trigonal Sn₂TeSe₆ (No. 162); TASK; direction-averaged hole mass m_h (harmonic mean): 1.000 m_0
trigonal Bi₂In₂Au₅Co (No. 156); MACE-MPA-0 (machine-learned potential); cell volume per atom: 22.4 Å³/atom
trigonal Zn₄PbMgTe₆ (No. 156); DFT-r2SCAN; direction-averaged hole mass m_h (harmonic mean): 0.378 m_0
tetragonal PdBaBN (No. 129); DFT-HSE06; calculated E_g: 0.00 eV
cubic SnSiO₄ (No. 216); DFT-r2SCAN; lowest Γ-point phonon frequency excluding acoustic modes (imaginary reported as negative): -115.5 cm-1
orthorhombic Ga₂S₂ClI (No. 25); DFT (LDA) (remark: doubtful); direction-averaged hole mass m_h (harmonic mean): 0.461 m_0
trigonal Ag₂YbLiSb₂ (No. 164), +3% biaxial strain in the (0001) plane; DFT-r2SCAN; mean in-plane normal stress in the tension-positive convention: 3.207 GPa
tetragonal In₂PdF₅ (No. 123), +1% biaxial strain in the (001) plane; PET-OMat-S (machine-learned potential); cell volume per atom: 20.3 Å³/atom
Ru2CoNi2Al3 (R3m), +3% uniaxial strain along [1-100]; DFT-HSE06 (remark: doubtful: the cells may be in different spin or electronic states, so their differences needn't come from the stated change); electronic density of states near the Fermi level (within about 0.2 eV): 0.253 states/eV per atom; DOS spin polarization near E_F: 2.29 %; max. atomic spin moment m_s: 2.353 μB
tetragonal IrCo₅ (No. 123), -1% biaxial strain in the (001) plane; DFT-PBEsol; (001) out-of-plane strain: 1.354 %
rhombohedral RhMgF₆ (No. 148); DFT-r2SCAN; cell volume per atom: 12.1 Å³/atom
rhombohedral FeNaF₆ (No. 148); RS-DDH; calculated E_g: 4.54 eV
TiNiAgAl (F-43m); vdW-DF3-opt1; cell volume per atom: 14.2 Å³/atom
monoclinic In₆GaAlN₆Sb₂ (No. 8), on the lattice of AlGaIn6N6As2; SG4; electronic density of states near the Fermi level (within about 0.4 eV): 0.163 states/eV per atom
CoRh4 (I4/m), on the lattice of IrRh4; SCAN; magnetization M: 0.75 μ_B/atom
beta-zirconium monosilicide, +2.25% uniaxial strain along [100]; r2SCAN-L; cell volume per atom: 17.8 Å³/atom; vs observed: unstrained ZrSi (Cmcm): volume 17.49 Å³/atom (diffraction)
Rh7Sn3 (C2/m), at 9 GPa; optB86b-vdW; electronic density of states near the Fermi level (within about 0.2 eV): 0.611 states/eV per atom
CaPbHgO2Cl2 (Cm); DFT-r2SCAN; Debye temperature derived from elastic moduli: 205.3 K
Zr3GeP (Cmcm); DFT-r2SCAN; bulk modulus: 124 GPa
post-perovskite magnesium metasilicate, -3% biaxial strain in the (001) plane; DD-r2SCANH; strong optical absorption onset E_onset at 10 μm⁻¹: 10.75 eV; reflectivity R(λ = 589 nm): 5.896 %; RI at 589 nm: 1.641; extinction coefficient k at 589 nm: 0.000; RI at 193 nm: 1.714; extinction coefficient k at 193 nm: 0.000; vs observed: unstrained MgSiO3 (enstatite): refractive index 1.65 (approximate average index)
RuIrCo (P3m1); PBEsol+DMFT; largest local d moment surviving at long times in the paramagnet: 0.649 μB; largest instantaneous d-electron local moment: 1.603 μB; mass enhancement factor: 1.714
tetragonal OsCrTa₂ (No. 123); DFT-PBEsol; formation energy per atom: -0.26 eV/atom
tetragonal ZrHf₂GeO₈ (No. 121); DFT-r2SCAN; formation energy per atom: -3.38 eV/atom
Ti4RuFe3 (I4/mmm), I4/mmm order with 50% unlike pairs; DFT-r2SCAN; formation energy per atom: -0.38 eV/atom
monoclinic AsFBr₂ (No. 8); HSE06+D3(BJ) (remark: doubtful: it relaxed to a cell whose proportions differ from the given one's by over 8%); formation energy per atom: -1.12 eV/atom
triclinic Pt₄SeS₅Te₂ (No. 1); rVV10; formation energy per atom: -0.39 eV/atom
SrIr2P2 (I4/mmm), +3% uniaxial strain along [110]; DFT-r2SCAN; electronic density of states near the Fermi level (within about 0.2 eV): 0.400 states/eV per atom; ΔE vs. the undeformed cell: 13.48 meV/atom; uniaxial stress (tension positive): 7.322 GPa
tetragonal vanadium(III) oxyfluoride (No. 92); r2SCAN+rVV10; max. atomic spin moment m_s: 1.932 μB
tetragonal AlPd₂Nb (No. 123); PET-OMat-S (machine-learned potential); bulk modulus: 168 GPa
SC16 GaAs (Pa-3), +2.4% biaxial strain in the (001) plane, other dimensions held; DFT-r2SCAN; average nearest-neighbor distance ⟨d_NN⟩: 2.429 Å; shortest Ga–X distance (X in the first shell): 2.429 Å; longest Ga–neighbour distance in the first coordination sphere: 2.571 Å
orthorhombic ZnBa₂S₃ (No. 62), -0.8% biaxial strain in the (001) plane; DFT-PBEsol; calculated E_g: 1.84 eV; vs observed: unstrained ZnBa2S3 (Pnma): band gap 3.18 eV (powder, optical absorption spectrum)
tetragonal AlHfN (No. 129); PET-OMat-S (machine-learned potential); lowest Γ-point phonon frequency excluding acoustic modes (imaginary reported as negative): 116.2 cm-1